Calculated properties

Task: estimate the r2SCAN meta-GGA result for CaY3Rh8 (R3m).
Answer: ωp 4.08 eV, Fermi-surface rms average of vF 4.63 ×10⁵ m/s, bulk resistivity × electron mean free path 14.2 ×10⁻¹⁶ Ω m², minimum plasma energy ħω_p 3.87 eV, ħω_p (max) 4.18 eV and best-axis ρλ 13.6 ×10⁻¹⁶ Ω m²

Q: What does r2SCAN+rVV10 give for TiVTe4 (C2/m)?
A: The absolute local spin moment on V including SOC is 1.70 μB.

Q: What does r2SCAN meta-GGA give for Rh6PtSn (C2/m)?
A: The EFG tensor eigenvalue Vzz for Sn is 1.61 ×10²¹ V/m² and the quadrupole asymmetry parameter for tin is 0.81.

Q: What does HSE06 hybrid DFT give for GeO2 (germanium(IV) oxide) (Ama2)?
A: The calculated minimum vertical gap between the valence and conduction bands is 5.81 eV and the calculated Eg (with SOC) is 5.72 eV.
In the lab, GeO2 (rutile, P42/mnm) shows a band gap of 4.68 eV and a band gap of 4.6 eV (single crystal, spectroscopic ellipsometry).

Q: What does r2SCAN meta-GGA give for AuSn3As2 (Immm)?
A: The interband contribution to ε2 at 0.5 eV is 91, the interband contribution to ε2 at 0.75 eV is 74, the interband contribution to ε2 at 1 eV is 83, the interband contribution to ε2 at 1.25 eV is 70, the interband contribution to ε2 at 1.5 eV is 47 and the interband contribution to ε2 at 2 eV is 28.

Q: What does r2SCAN+rVV10 give for SiSeS (Ima2)?
A: The average atomic basin volume of silicon from Bader analysis is 6.9 Å3, the average atomic basin volume of selenium from Bader analysis is 37.6 Å3 and the average atomic basin volume of sulfur from Bader analysis is 34.8 Å3.

Task: estimate the r2SCAN meta-GGA result for Ti2Pd9Au (P4/mmm).
Answer: closest Ti–Pd contact distance 2.66 angstrom, shortest Pd–Pd distance 2.73 angstrom and closest Pd–Au contact distance 2.77 angstrom

Task: estimate the r2SCAN+U result for La2NiGaO6 (C2/m).
Answer: site-projected magnetic moment of Ni 1.06 μB

Q: What does HSE06 hybrid DFT give for C14H8ClCuN5O4 (Cc)?
A: The highest Cu on-site moment magnitude within atom-centered spheres is 0.74 μB.

Q: What does r2SCAN meta-GGA give for Mg2PaOsO8 (Cmmm)?
A: The electron effective mass me* along the b direction is 1.8 mₑ, the electron effective mass me* along the a direction is 4.1 mₑ and the electron mass parallel to the c-axis is 47 mₑ.

Q: What does r2SCAN meta-GGA give for La2O2(CO3) (Ama2)?
A: The EFG tensor eigenvalue Vzz for La is -7.46 ×10²¹ V/m², the quadrupole asymmetry parameter for lanthanum is 0.31, the La quadrupolar coupling magnitude is 37.2 MHz, the highest La NQR frequency is 7.89 MHz, the EFG tensor eigenvalue Vzz for C is 2.96 ×10²¹ V/m² and the quadrupole asymmetry parameter for carbon is 0.13.

Task: estimate the r2SCAN meta-GGA result for MoCr3Rh4 (I4/mmm).
Answer: calculated E_gap 0.00 eV